Task: estimate the PET-OMat-S (machine-learned potential) result for Ti₄ZrHf₃Si₈ (#6) (remark: without LO-TO splitting).
Answer: top zone-centre optical mode 414 cm^-1

Task: estimate the LDA result for Sn₂CuAg (#156) (remark: doubtful: it includes the strain energy of another functional's geometry).
Answer: heat of formation 0.2 eV per atom

Q: What does SevenNet-l3i5 (machine-learned potential) give for rhombohedral BaTiO3 (R3m) (-3.6% uniaxial strain along [1-100])?
A: The average volume per atom is 13 Å^3/atom.
Experimentally, unstrained BaTiO3 (R3m) has a volume of 12.84 Å³/atom (diffraction).

Task: estimate the SevenNet-0 (machine-learned potential) result for Zr₃Ge₃N₈ (#166).
Answer: lowest q = 0 optical phonon frequency ν_opt (minus sign if imaginary) 130.1 cm^-1

Q: What does SevenNet-l3i5 (machine-learned potential) give for Ti₂PbSr₃O₉ (#123)?
A: The average volume per atom is 13 Å^3/atom.

Q: What does r2SCAN give for ordered PbS₀.₂₅Se₀.₇₅ (#123) (uniaxially strained by -3% along [001])?
A: The average volume per atom is 28 Å^3/atom.

Q: What does PBEsol give for TiWSi₂ (#44) (uniaxially strained by +1% along [001])?
A: The maximum first-shell bond length around tungsten is 3.080 Å and the ⟨ε⊥⟩ is -0.263 %.

Task: estimate the PBE result for Zn₄CuMgO₆ (#156) (P = 4 GPa).
Answer: net spin moment 0.0 μ_B/atom

Task: estimate the MACE-MPA-0 (machine-learned potential) result for Sn2SiGeO8 (Imm2).
Answer: average volume per atom 11 Å^3/atom

Task: estimate the PET-OMat-S (machine-learned potential) result for ZrSi₅N₈ (#6).
Answer: lowest q = 0 optical phonon frequency ν_opt (minus sign if imaginary) 46.27 cm^-1

Task: estimate the PBE+D3(BJ) result for Zn₂PCl (#156) (-1.2% biaxial strain parallel to (0001)).
Answer: strain energy per atom 2.831 meV/atom and half-trace of the in-plane stress tensor (compression negative) -1.728 GPa

Q: What does rev-vdW-DF2 give for germanium(II) selenide (#194)?
A: The DOS at the Fermi level is 0.142 states/eV per atom and the E − E_rocksalt is 73.04 meV/atom.

Task: estimate the r2SCAN result for HfSi₃C₂Ge₂ (#156) (remark: doubtful: it includes the strain energy of another functional's geometry).
Answer: heat of formation 0.1 eV per atom

Q: What does PBEsol give for ordered NiGe₀.₂₅Si₀.₇₅ (#146) (-1% biaxial strain parallel to (0001))?
A: The lattice strain perpendicular to the (0001) planes is 1.129 %.

Task: estimate the PBE result for antifluorite potassium chlorostannate (+2.25% biaxial strain parallel to (001)).
Answer: average volume per atom 30 Å^3/atom
When unstrained K2SnCl6 (Fm-3m) is measured, the volume is 27.64 Å³/atom (diffraction).

Q: What does LDA give for PtCo₂RuSi₈ (#123)?
A: The average volume per atom is 14 Å^3/atom.

Task: estimate the r2SCAN+D3(BJ) result for InBAsSb (#160).
Answer: average volume per atom 21 Å^3/atom

Task: estimate the PBEsol result for ZnInCdPt (#99).
Answer: unit-cell parameter a 3.549 Å, lattice parameter c 5.608 Å, ρ 11.46 g/cm³ and mean nearest-neighbor separation 2.778 Å

Q: What does revPBE give for NbHfSr₂O₆ (#123) (P = 5 GPa)?
A: The density of states within about 0.2 eV of the Fermi energy is 0.222 states/eV per atom.

Q: What does PBEsol give for Sc4InN5 (R-3m) (-1.5% biaxial strain in the (0001) plane)?
A: The lattice strain perpendicular to the (0001) planes is 0.750 %.

Q: What does PBE give for TaNiO₄ (#65)?
A: The average volume per atom is 11 Å^3/atom.

Q: What does MACE-MPA-0 (machine-learned potential) give for YRh2Ge2 (I4/mmm)?
A: The average volume per atom is 18 Å^3/atom.
Experimentally, it has a volume of 17.18 Å³/atom (diffraction).

Task: estimate the PBEsol result for monoclinic aluminum orthoniobate (-3% biaxial strain parallel to (001)).
Answer: calculated bandgap energy 3.6 eV

Task: estimate the PBE result for palladium ditelluride (#164).
Answer: lowest q = 0 optical phonon frequency ν_opt (minus sign if imaginary) 70.41 cm^-1